1. Y-Pt-Ag compound Y₂PtAg [P4/mmm]: hybrid DFT (HSE06) mean Fermi velocity 6.224 10⁵ m/s
2. rhombohedral CrCl3 [R-3]: rev-vdW-DF2 volume 22 Å³ per atom [measured: CrCl3 (P3212): volume = 22.60 Å³/atom (diffraction)]
3. VW₅N₆ (vanadium tungsten nitride) [P6̄m2]: rMS-RPBEl density of states within about 0.4 eV of the Fermi level 0.484 states/eV per atom
4. Sr₃CaCu₂Sb₂ (strontium calcium copper antimonide) [P4̄m2]: DFT (LDA) formation energy -0.6 eV per atom
5. La₂Ni₃AlGe₄ (lanthanum nickel aluminum germanide) [P4̄m2], Ga dopant on a Ge site (site 1 of 3), 12.5% Ga doping: MVS density of states within about 0.4 eV of the Fermi level 0.414 states/eV per atom
6. SrAl₂As₂ (strontium aluminum arsenide) [P6₃/mmc], neutral As vacancy, 40-atom supercell, referenced to the pure elements: DFT (LDA) (remark: doubtful: it includes the strain energy of another functional's geometry) formation energy 3.4 eV
7. Rb₂MnHgCl₆ (rubidium manganese mercury chloride) [Fm3̄m], (100)-oriented surface, thickness t = 7.2 Å: DFT (LDA) (remark: not the ground state; doubtful: the run may have ended in a false, metastable or unconverged electronic or spin state) calculated band gap 1.0 eV
8. Mg-Ti-Ni compound MgTi₅Ni₆ [C2/m], neutral Ti vacancy (site 2 of 3), 24-atom supercell, referenced to the pure elements: DFT (PBEsol) formation energy 2.0 eV
9. VOF2 [Cc]: hybrid DFT (HSE06) (remark: doubtful) calculated widest gap near the Fermi level 3.362 eV
10. zinc telluride [R3̄m], 2D form, 1 monolayer: rVV10 ionization potential 5.2 eV [measured: ZnTe (F-43m): ionisation energy = 5.79 eV]
11. In3AlO6 [P-6m2], (11-20) surface, 3.4 Å film: DFT (PBEsol) ionization potential 6.6 eV
12. V-Co-Ni compound V₃CoNi₂ [P4/mmm], (110)-oriented surface, thickness t = 7.1 Å: hybrid DFT (HSE06) density of states within about 0.2 eV of the Fermi level 0.694 states/eV per atom
13. SrNbO3 [R-3c], neutral Sr vacancy, 40-atom cell: DFT (r2SCAN) mean outward shift of the defect site's first shell of neighbours 0.075 Å, largest shift of a host atom 0.172 Å
14. Zr₂TiGeO₈ [Imm2], (100)-oriented surface, thickness t = 9.9 Å: LDA+U (remark: doubtful: it includes the strain energy of another functional's geometry) surface energy 1.3 J/m²
15. V3Rh5 [Amm2], neutral V-on-Rh antisite (site 3 of 3), 32-atom cell, Rh-rich: DFT (PBEsol) formation energy 1.9 eV
16. Mn-Fe-Co-Ni compound MnFe₃Co₄Ni₈ [Pmm2], Cu dopant on a Ni site (site 1 of 8), 12.5% Cu doping: DFT (PBEsol) density of states within about 0.4 eV of the Fermi level 0.924 states/eV per atom, spin polarisation near the Fermi level -27.30 %, net spin moment of the cell 21.75 μB, largest spin moment on one atom 3.145 μB
17. Pb₂SSe [Pmmm], Br dopant on a S site (site 1 of 2), 1 of 6 replaced: hybrid DFT (HSE06) (remark: doubtful: the cells may differ in a second way, such as a distortion that only some of them made, so their differences needn't come from the stated change) calculated widest gap near the Fermi level 0.594 eV [measured: undoped PbS0.5Se0.5 (alloy, Fm-3m): band gap = 0.33 eV (300 K)]
18. Sr₄Sn₂PO₇ [Cm], dopants on nearby sites: SCAN0 (remark: doubtful: it includes the strain energy of another functional's geometry) interaction energy of the pair (negative for attraction) -4.557 eV
19. Hf-V-Zn compound Hf₂VZn [P4/mmm]: DFT (r2SCAN) lattice constant a 3.268 Å, lattice constant c 6.688 Å
20. Mg₄ZrNb₃N₈ (magnesium zirconium niobium nitride) [R3̄m], W dopant on a Nb site, 1 of 6 replaced: MACE-MPA-0 (machine-learned potential) substitution energy 1.7 eV
21. In₂GeSTe₂ [I4mm], (110)-oriented surface, thickness t = 8.9 Å: hybrid DFT (HSE06) (remark: doubtful: the cell's symmetry or starting geometry may have kept it from a lower structure) density of states within about 0.2 eV of the Fermi level 0.323 states/eV per atom
22. InMnF3 [C2/m], (100) surface, 10.8 Å film: hybrid DFT (HSE06) (remark: not the ground state) largest spin moment on one atom 4.395 μB
23. Mg₃Sn₅O₈ (magnesium tin oxide) [Pm], neutral Sn vacancy (site 5 of 5), 32-atom supercell: HSE12 calculated gap between filled and empty levels 0.784 eV
24. Ga₄Al₂P₃Sb₃ [P3m1], Zn dopant on a Ga site (site 4 of 4), 1 of 12 replaced: HISS (remark: doubtful) net spin moment of the cell 0.000 μB, largest spin moment on one atom 0.070 μB